compound; symmetry; case; experimental value; theory; remark; result
TiVO4; I-4m2; -; -; rSCAN; -; "electronic density of states near the Fermi level (within about 0.4 eV) 0.419 states/eV per atom; spin polarization ratio near the Fermi energy 98.71 %; maximum local spin moment 1.029 μB"
Sn2SSe3; Pm; sheet, 1 layer; -; PBEsol+D3(BJ); doubtful; ionisation energy 6.14 eV
LaAgO2(11-20) slab; R-3m; d_slab = 3.8 Å; -; DFT-PBEsol; -; "nearest-neighbor distance averaged over all atoms 2.047 angstrom; extent of the slab's atomic coordinates along the surface normal 1.665 angstrom; shortest interatomic distance 1.990 angstrom"
ferroelectric NaNO2(100) slab; -; d_slab = 7.1 Å; -; DFT-r2SCAN; -; "nearest-neighbor distance averaged over all atoms 1.535 angstrom; extent of the slab's atomic coordinates along the surface normal 5.323 angstrom; shortest interatomic distance 1.264 angstrom"
Al2CO; R3m; -; -; DFT-PBEsol; -; ΔEf -1.10 eV per atom
InGa2N3; Cm; -; -; DFT-PBE; -; "length of lattice vector a 12.28 angstrom; lattice constant b 3.329 angstrom; c-axis length 7.985 angstrom; ρ 6.248 g/cc; nearest-neighbor distance averaged over all atoms 1.999 angstrom; β (conventional cell) 105.1 degrees"
rock-salt ScN; Fm-3m; -; volume = 10.94 Å³/atom (diffraction); RPBE; -; volume 11.8 Å³ per atom
ordered Hf0.5Zr0.5MoC2(010) slab; C2/m; d_slab = 6.3 Å; -; DFT-PBEsol; -; electronic density of states near the Fermi level (within about 0.2 eV) 0.530 states/eV per atom
Ti4Co7Ge6; Im-3m; -; -; DFT-PBE; -; electronic density of states near the Fermi level (within about 0.4 eV) 0.611 states/eV per atom
Fe3NiB2; Fmm2; (110) surface, 3.5 Å film; -; DFT (LDA); -; "electronic density of states near the Fermi level (within about 0.2 eV) 0.724 states/eV per atom; spin polarization ratio near the Fermi energy -25.96 %; maximum local spin moment 2.249 μB"
MoSSe; P-6m2; neutral Se_S, cell size N_atoms = 24; MoSSe (P3m1): band gap = 1.96 eV (film, 1 layer, 13 K, scanning tunnelling spectroscopy); HSE06@PBE; -; "calculated largest energy gap near the Fermi level 1.177 eV; calculated highest occupied to lowest unoccupied eigenvalue gap 1.177 eV"
β-GaSe; P63/mmc; 2D sheet, 2 monolayers; bulk GaSe (P63/mmc): smallest direct gap = 1.97 eV (powder, diffuse reflectance); DFT (LDA); -; calculated smallest valence-to-conduction band gap at the same k-point 1.404 eV
TaN; -; (11-20) film, about 7 Å thick, with V for the outermost Ta; -; DFT-PBE; -; electron work function 3.68 eV
Hf3Si3N8; R3; -; -; PET-OMAD-S (machine-learned potential); -; volume 11.6 Å³ per atom
Hf2TaNbC4; C2/m; neutral Hf vacancy (site 1 of 3), 32-atom cell; -; DFT-PBE; doubtful: it relaxed to a cell whose proportions differ from the given one's by over 8%; electronic density of states near the Fermi level (within about 0.4 eV) 0.238 states/eV per atom
ordered Mg0.25Cd0.25Zn0.5Se0.75S0.25; Cm; -; -; DFT-PBEsol; -; "ρ 4.677 g/cc; nearest-neighbor distance averaged over all atoms 2.425 angstrom; length of lattice vector a 15.01 angstrom; lattice constant b 4.060 angstrom; c-axis length 7.063 angstrom; β (conventional cell) 117.7 degrees"
β-ZrSi(110) slab; -; d_slab = 7.0 Å; -; PET-OMAD-S (machine-learned potential); -; E_surf 2.38 J/m2
RuNiSi2; -; (110) thin film, about 8 Å thick, with cobalt in place of the outermost ruthenium; -; DFT-PBE; -; electron work function 4.84 eV
In4AlGaSe3S3; Cm; -; -; PBE+D3(BJ); -; calculated energy band gap 1.34 eV
ZrO2; Pca21; neutral O vacancy (3-fold site), 24-atom cell; -; DFT-r2SCAN; -; "mean outward relaxation of the nearest neighbours around the defect 0.011 angstrom; largest displacement of a host atom 0.078 angstrom"
ordered In0.5Ga0.5N; I-42d; Cd_Ga, site fraction 1/8; In0.5Ga0.5N (alloy, wurtzite, P63mc): band gap = 1.75 eV (film, 295 K, optical absorption); DFT-HSE06; doubtful; "calculated largest energy gap near the Fermi level 0.587 eV; M_tot per cell 1 μB"
K2PtC2; P-3m1; neutral Vac_Pt, vs. pure elements, 30 atoms/cell; -; MACE-MPA-0 (machine-learned potential); -; ΔEf 2.29 eV
Fe3C; Pnma; B_C, doped with 25% boron; -; DFT-r2SCAN; -; "electronic density of states near the Fermi level (within about 0.4 eV) 0.546 states/eV per atom; spin polarization ratio near the Fermi energy -40.35 %; M_tot per cell 28.11 μB; maximum local spin moment 2.637 μB"
HfOTe; P3m1; (11-20) surface, 8.8 Å film; -; optB88-vdW; -; ionisation energy 5.62 eV